In the lab, unstrained GeO2 (P3221) shows a volume of 13.53 Å³/atom (diffraction). PBE predicts that α-quartz germania in No. 152 (+1.2% biaxial strain parallel to (0001)) has a V/N of 14.4 Å^3/atom.
PBEsol gives Hf6FeGa2 in No. 189 a heat of formation of -0.38 eV atom⁻¹.
PBE predicts that Cu2ZnSnS4 in I-42m (+1.6% biaxial strain in the (100) plane) has an E_strained − E_unstrained of 2.434 meV atom⁻¹.
PBEsol gives V2WN3 in No. 190 a heat of formation of -1.13 eV atom⁻¹.